Simulation summary

When rubidium lead bromide (RbPb2Br5) (space group I4/mcm, no. 140) is calculated with PBEsol, the cell volume per atom is 32 Å^3/atom. Experiment gives it a volume of 32.05 Å³/atom (diffraction).
When ZnWO4 (space group P2/c) is calculated with rVV10, the cell volume per atom is 11 Å^3/atom. Experimentally, ZnWO4 (P2/c) has a volume of 11.03 Å³/atom (diffraction).
We ran OFR2 on calcium zinc nitride (CaZn2N2) (space group P-3m1, no. 164) and found that its cell volume per atom is 12 Å^3/atom.
We ran r2SCAN on 1T-TiS2 (space group P-3m1) and found that its cell volume per atom is 20 Å^3/atom. In the lab, it shows a volume of 19.14 Å³/atom (diffraction).
When HoIr2 (space group Fd-3m) is calculated with RPBE, the cell volume per atom is 18 Å^3/atom. Experimentally, it has a volume of 17.60 Å³/atom (diffraction).
We ran revTPSS on R-phase bismuth iron oxide and found that its cell volume per atom is 12 Å^3/atom. In the lab, BiFeO3 (R3c) shows a volume of 12.40 Å³/atom (10 K, diffraction).
We ran r2SCAN+U+rVV10 on scacchite (manganous chloride) and found that its cell volume per atom is 23 Å^3/atom.
When MnP-type palladium monogermanide (space group Pnma, no. 62) is calculated with vdW-DF3-opt2, the cell volume per atom is 16 Å^3/atom. Measurements on it find a volume of 15.75 Å³/atom (diffraction).